Computed values

## Ti₆CSe₂ [P-62m], (11-20) surface
DFT (r2SCAN) results
surface energy: 1.24 J/m2

## Sc₂HfSe₄ [Cmmm]
r²SCAN+rVV10 results
volume: 22.1 Å³/atom

## SrRhCd [P21/c], (010) surface
DFT (r2SCAN) results
surface energy: 0.83 J/m2

## pseudowollastonite-type SrSiO₃
MPB, on r²SCAN with the gap of HSE06 results
shortest wavelength at which a waveguide's dispersion is anomalous: 637 nm

## MgMnFe [Amm2], (001) surface
DFT (r2SCAN) results
surface energy: 1.28 J/m2

## Hf₂TaMn₃ [P-3m1]
DFT-PBEsol results
magnetic moment: 0.00 μB/atom

## Ga4GeAs2Se [I-42m], temperature: 300, mass of: As, mass: 121.8
Boltzmann equation in r²SCAN+rVV10, with As's mass set to 121.8 results
mean lattice thermal conductivity at 300 K by the Boltzmann equation in r2SCAN, with one element's mass changed: 15.99 W/(m K)
lattice thermal conductivity in its best direction at 300 K by the Boltzmann equation in r2SCAN, with one element's mass changed: 16.66 W/(m K)
lattice thermal conductivity in its worst direction at 300 K by the Boltzmann equation in r2SCAN, with one element's mass changed: 14.65 W/(m K)
ratio of the best direction's lattice thermal conductivity to the worst's at 300 K by the Boltzmann equation in r2SCAN, with one element's mass changed: 1.14
mean lattice thermal conductivity with one isotope of each element at 300 K by the Boltzmann equation in r2SCAN, with one element's mass changed: 16.27 W/(m K)
mean width of the phonons, as a share of their frequency, at 300 K by the Boltzmann equation in r2SCAN, with one element's mass changed: 0.71 %

## β-AgGaO₂
r²SCAN's bands fitted to HSE06's (with spin-orbit coupling) results
band gap of the bands used, in HSE06 with spin-orbit coupling: 1.78 eV

## hexagonal Mg₃BN₃
DFT (r2SCAN) results
density: 2.41 g/cm³
energy above competing phases: 16 meV/atom
cohesive energy: 4.71 eV/atom
measured: density = 2.39 g/cm³ (hexagonal, Mg3BN3(I), low-pressure phase)

## CeOs₄B₄ [P4₂/n]
DFT (r2SCAN) results
magnetic moment: 0.00 μB/atom

## Bi₅Nb₃O₁₅ [Pnc2]
hybrid DFT (HSE06) results
theoretical least direct gap: 2.56 eV

## EuIr₄In₂Ge₄ [I-42m]
DFT (r2SCAN) results
theoretical band gap: 0.09 eV
measured: band gap = 0.26 eV (optical)